At the HSE06 level, monoclinic Y$_2$C$_3$N$_6$ (space group C2/m, monoclinic) shows a calculated E$_g$ of 3.59 eV.
At the HSE06 level, tetragonal CuPtCaSi$_2$ (space group I-4m2, tetragonal) shows a calculated E$_g$ of 0.00 eV.
According to HSE06, Mg3NSb (space group Pm-3m) has a calculated E$_g$ of 1.39 eV. Measurements on Mg3NSb (Pm-3m) find a smallest direct gap of 1.3 eV (film, 295 K, optical absorption onset).
According to MS0, GaIn3P4 (space group Pmn21) has a calculated E$_g$ of 1.37 eV. As measured, In0.75Ga0.25P (P63mc) has a band gap of 1.6 eV (nanostructure, 10 K, photoluminescence assigned to band-to-band emission).
At the TPSS level, orthorhombic Al$_5$CuMoNb (space group Pmm2, orthorhombic) shows a calculated E$_g$ of 0.00 eV.
According to HSE06, hexagonal cadmium(II) selenide ((10-10) biaxial strain, ε$_∥$ = +2%, ε$_⊥$ = 0) has a calculated E$_g$ of 1.41 eV. In the lab, unstrained CdSe (P63mc) shows a band gap of 1.74 eV (300 K).
According to r2SCAN+SOC, LaScGa2 (space group P4/mmm) (-1% uniaxial strain along [001]) has a calculated E$_g$ of 0.00 eV.
According to r2SCAN, trigonal MoBr$_6$ (space group P-31m, trigonal) (at a pressure of 3 GPa) has a calculated E$_g$ of 0.18 eV.
According to HSE12s, orthorhombic B$_3$N$_2$P (space group Imm2, orthorhombic) (-1.5% (100) biaxial strain) has a calculated E$_g$ of 1.72 eV.
According to HSE06, MgCd4S2Se3 (space group R3m) (-3% uniaxial strain along [0001]) has a calculated E$_g$ of 1.90 eV.
According to SCAN+rVV10, tetragonal AgCo$_2$Y (space group P4/mmm, tetragonal) (constrained to the ScCo$_2$Ag lattice) (remark: doubtful: it relaxed to a cell whose proportions differ from the given one's by over 8%) has a calculated E$_g$ of 0.00 eV.
At the r2SCAN0 level, rhombohedral Mo$_2$BaK$_2$O$_8$ (space group R-3m, rhombohedral) ([1-100] axis strained uniaxially by -1%) shows a calculated E$_g$ of 7.04 eV.